BiSbSeTe2 in No. 160, atomically thin sheet, 1L
functional: LAK
remark: doubtful
EA: 4.06 eV

YAg2 in I4/mmm, (100) surface, 3.6 Å film
functional: DFT (LDA)
surface energy per unit area: 1.51 J m-2

orthorhombic MgSiN2 in No. 33, (010)-oriented surface, film thickness 6.5 Å
functional: DFT-PBE
IP: 5.39 eV

NbSiC2 in No. 186
functional: PW91
N(E) within ~0.4 eV of EF: 0.400 states/eV per atom

CdSn5O6 in No. 25
functional: r²SCAN+D3(BJ)
a-axis lattice constant: 3.787 Å
unit-cell edge length b: 11.34 Å
length of lattice vector c: 4.693 Å

Fe2CoNi in Pmma, (100) surface, 3.5 Å film
functional: WC
net spin moment: 2.04 μB per atom

LaLuO2S in No. 156, Ca_La, 1 in every 7, with +1.5% equibiaxial strain parallel to (0001) in the ordered crystal's frame
functional: DFT-PBE
calculated max. energy gap near EF: 2.539 eV
calculated highest occupied to lowest unoccupied eigenvalue gap: 0.000 eV

ZrWN2 in No. 187, (11-20)-oriented surface, film thickness 5.5 Å
functional: DFT-PBEsol
N(E) within ~0.2 eV of EF: 0.215 states/eV per atom

rocksalt NbC in No. 225
functional: revPBE
bulk elastic modulus: 298 GPa
experiment: bulk modulus = 296 GPa

PbCdTe2 in R-3m, (11-20) surface, 4.4 Å film
functional: optB86b-vdW
calculated E_gap: 1.00 eV

ZrCuSiP in No. 129
functional: DFT-PBEsol
a-axis lattice constant: 3.562 Å
length of lattice vector c: 9.354 Å
ρ_calc: 5.984 g/cm^3
mean nearest-neighbour (NN) spacing: 2.498 Å
min. internuclear distance: 2.396 Å
experiment: a = 3.567, c = 9.446 Å

HfTiSi2 in P21/m, (010) surface, 5.5 Å film
functional: DFT (LDA)
mean nearest-neighbour (NN) spacing: 2.462 Å
slab thickness between the outermost nuclei: 3.895 Å
min. internuclear distance: 2.362 Å

MoSeS in P-3m1
functional: r²SCAN+D3(BJ)
a-axis lattice constant: 3.233 Å
length of lattice vector c: 25.34 Å

Mo3Fe3Ge2 in No. 47
functional: DFT-PBE
volume per atom: 13.9 Å³ per atom

AlAs, (10-10) thin film, ~14 Å thick
functional: HSE06@PBE
EA: 3.58 eV

Ni7PtGeSi3 in No. 6
functional: DFT-PBE
ρ_calc: 8.899 g/cm^3
mean nearest-neighbour (NN) spacing: 2.323 Å
a-axis lattice constant: 5.316 Å
unit-cell edge length b: 3.763 Å
length of lattice vector c: 7.116 Å
β (conventional cell): 90.52 degrees

Ag in No. 225, H_i^0, simulation box of 27 atoms
functional: PBE+D3
remark: doubtful: the k-mesh, or the interpolation on it, may be too coarse
N(E) within ~0.4 eV of EF: 0.253 states/eV per atom

orthorhombic TiNiSi in No. 62, (100)-oriented surface, film thickness 9.1 Å
functional: DFT-PBEsol
N(E) within ~0.2 eV of EF: 0.645 states/eV per atom

TiNb3Al2C2 in No. 156
functional: DFT-PBE
a-axis lattice constant: 3.094 Å
length of lattice vector c: 13.94 Å

zincblende InBi, Pb_In, 1 of 16 replaced
functional: DFT-PBEsol
remark: doubtful
ΔE_sub: 0.50 eV

CdCo2Sb2P6O24 in No. 148
functional: PBE+U
calculated E_gap: 1.26 eV

Mn3Pt in No. 194
functional: PET-OMat-S (machine-learned potential)
volume per atom: 12.1 Å³ per atom
experiment: Mn3Pt (Pm-3m): volume = 14.08 Å³/atom (diffraction)

MgZn3O4 in P3m1, Cd substituting for Mg, 1 in 4
functional: DFT-HSE06
calculated max. energy gap near EF: 2.712 eV
calculated highest occupied to lowest unoccupied eigenvalue gap: 2.712 eV
experiment: Mg0.25Zn0.75O (alloy, wurtzite, P63mc): band gap = 3.8 eV (film, 300 K, optical absorption)

Ni5Zn2Al3 in P4/mmm
functional: DFT-PBE
N(E) within ~0.4 eV of EF: 0.487 states/eV per atom

Zr2CN in No. 123, (110)-oriented surface, film thickness 6.9 Å
functional: PET-MAD-S 1.6 (machine-learned potential)
surface energy per unit area: 1.70 J m-2

anatase-type ZrO2 in I41/amd
functional: DFT-PBE
a-axis lattice constant: 4.032 Å
length of lattice vector c: 10.76 Å
ρ_calc: 4.680 g/cm^3
mean nearest-neighbour (NN) spacing: 2.083 Å
min. internuclear distance: 2.083 Å
experiment: ZrO2 (phase not stated): density = 6.1 g/cm³ (ceramic, hot isostatically pressed)

Ti2CuAl3 in No. 8
functional: DFT-PBE
formation energy: -0.33 eV/atom

ordered In0.5Ga1.5O3 in No. 146
functional: DFT (LDA)
a-axis lattice constant: 5.090 Å
length of lattice vector c: 13.56 Å

B2 CoAl in No. 221, (110)-oriented surface, film thickness 6.0 Å
functional: PW91
N(E) within ~0.2 eV of EF: 0.838 states/eV per atom

β-Ge3N4, (0001)-oriented surface, film thickness 6.2 Å
functional: PBE0@PBE
calculated lowest direct bandgap: 2.927 eV

Ti4C2TeSe3 in Amm2
functional: DFT (LDA)
remark: doubtful: it includes the strain energy of another functional's geometry
formation energy: -0.60 eV/atom

SnGeSi6O16 in No. 5
functional: MACE-MPA-0 (machine-learned potential)
highest Gamma-point phonon wavenumber of the calculated cell: 1187 cm⁻¹